1. Lu2Sn (P63/mmc): PBEsol second-order elastic constant C33 134.7 GPa, second-order elastic constant C44 33.98 GPa, direction-averaged ω_p 4.003 eV, Drude ħω_p (ab-plane component) 3.257 eV, unscreened plasma frequency along c 5.181 eV, ρ_0λ averaged over transport directions 11.23 10⁻¹⁶ Ω m²
2. zinc nitride (Zn3N2) (C2/m): HSE06 (remark: without LO-TO splitting) ω_max(Γ) 614 1/cm
3. NbTaAsP (Cm): PET-MAD-S 1.6 (machine-learned potential) Voigt–Reuss–Hill shear modulus 97.89 GPa, E_VRH 244.2 GPa, maximum zone-centre vibrational frequency of the computational cell 382.1 1/cm, mixing enthalpy with respect to Cm Nb2AsP and Cm Ta2AsP 0.607 meV per atom, Poisson's ratio (Voigt–Reuss–Hill average) 0.248, longitudinal sound velocity v_l (polycrystalline) 5.555 km/s
4. In3Ga5P2As6 (R3m), +3.6% shear strain between [1-100] and [0001]: r2SCAN average nearest-neighbor distance ⟨d_NN⟩ 2.469 Å, minimum distance from P to its nearest neighbors 2.368 Å, longest P–neighbour distance in the first coordination sphere 2.555 Å
5. B19 PtV (Pmma): PET-OMAD-S (machine-learned potential) (remark: without LO-TO splitting) ω_max(Γ) 265 1/cm
6. Ba2HgO3 (R-3m): HSE06 computed minimum direct band gap 3.542 eV
7. Ba2FeTaO6 (Fm-3m): PBEsol (remark: not the ground state) largest local spin magnetic moment μ_spin 3.910 Bohr magnetons
8. manganese tungsten fluoride MnWF6 (R-3): PBEsol+SOC largest local spin magnetic moment μ_spin 4.481 Bohr magnetons, magnitude of the largest atomic orbital magnetic moment 0.653 Bohr magnetons
9. CdMgSi2P4 (I-4): PBEsol E_f -0.3 eV per atom
10. ordered HfS1.5Se0.5 (P-3m1): B3LYP computed energy gap 1.9 eV
11. BiZnMgK3O6 (C2): HSE06 computed minimum direct band gap 3.434 eV
12. MnGa2Se4 (I-4), -3.6% biaxial strain in the (001) plane: HSE06 largest local spin magnetic moment μ_spin 4.518 Bohr magnetons, energy relative to the unstrained structure 9.859 meV per atom, average in-plane normal stress (+ tensile, − compressive) -1.807 GPa; vs experiment: unstrained MnGa2Se4 (I-4): ordered moment = 4.8 μB (for Mn, neutron powder diffraction at 4.2 and 3 K)
13. barium silver sulfide BaAgS2 (P4/mmm): HSE06 computed energy gap 0.0 eV
14. barium magnesium oxide Ba3MgO (Pm-3m), +1% biaxial strain in the (001) plane: HSE06 (remark: without LO-TO splitting) ω_max(Γ) 148 1/cm
15. ordered In0.25Al0.75N (P3m1), +2.4% biaxial strain in the (0001) plane: LDA energy relative to the unstrained structure 14.86 meV per atom, average in-plane normal stress (+ tensile, − compressive) 8.467 GPa
16. GaInSSe (P63mc): r²SCAN+D3(BJ) E_f -0.7 eV per atom
17. La-Ni-Ga compound LaNiGa (P4/nmm): HISS density of states within about 0.2 eV of the Fermi energy 0.433 states/eV per atom
18. InGa3P3Sb (P3m1), +1.6% biaxial strain in the (11-20) plane, other dimensions held: r2SCAN computed energy gap 0.0 eV
19. Cu6As2O6SeS (R3): r2SCAN density of states within about 0.4 eV of the Fermi energy 0.382 states/eV per atom
20. Pt-Ag compound Pt3Ag (Cmmm): PET-OMat-S (machine-learned potential) atomic volume 16 A^3/atom; vs experiment: Pt3Ag (Pm-3m): volume = 14.83 Å³/atom (diffraction)
21. β-Ta2H (C222): SOGGA density of states within about 0.2 eV of the Fermi energy 0.498 states/eV per atom, Fermi-surface average of v_F 5.454 10⁵ m/s, direction-averaged ω_p 6.117 eV, ρ_0λ averaged over transport directions 8.557 10⁻¹⁶ Ω m²
22. yttrium indium oxide (YInO3) (Pnma), -1.6% biaxial strain in the (010) plane: PET-OMat-S+D3(BJ) (machine-learned potential) energy relative to the unstrained structure 4.872 meV per atom, average in-plane normal stress (+ tensile, − compressive) -3.699 GPa
23. Mg4CsPAs2 (P4/mmm), -1% biaxial strain in the (100) plane: vdW-DF3-opt1 computed minimum direct band gap 1.201 eV
24. Mg-Y-Ag compound Mg2YAg3 (P4/mmm), on the lattice of Mg2YPd3: PBEsol density of states within about 0.2 eV of the Fermi energy 0.569 states/eV per atom, direction-averaged ω_p 5.822 eV, Drude ħω_p (ab-plane component) 6.231 eV, unscreened plasma frequency along c 4.904 eV, ρ_0λ averaged over transport directions 11.38 10⁻¹⁶ Ω m², basal-plane ρλ 10.47 10⁻¹⁶ Ω m²
25. V-Ag compound VAg2 (P6/mmm): PBEsol (remark: not the ground state; doubtful) second-order elastic constant C13 53.15 GPa, second-order elastic constant C33 384.1 GPa, second-order elastic constant C44 24.04 GPa, direction-averaged ω_p 3.275 eV, Drude ħω_p (ab-plane component) 2.008 eV, unscreened plasma frequency along c 4.910 eV
26. rhodium indium oxide RhInO4 (P21/c): HSE06 atomic volume 11 A^3/atom
27. NiSnF6 (R-3), at 10 GPa: HSEsol min. optical phonon freq. at Γ (imag. as negative) 155.7 1/cm
28. CoAg2SiO4 (I-42m): HSE06 magnetic moment per atom 0.4 Bohr magnetons per atom
29. RuPSe (P21/c): r2SCAN (remark: without LO-TO splitting) ω_max(Γ) 382 1/cm
30. ordered Ge0.5Sn0.5S (C2/m): r²SCAN+SOC (remark: doubtful: it includes the strain energy of another functional's geometry) E_f -0.3 eV per atom
31. MgSrBaB2S6 (Cm), -1% biaxial strain in the (100) plane: rev-vdW-DF2 computed energy gap 1.6 eV
32. chlorine (Cl) (I4/m): LDA computed minimum direct band gap 1.762 eV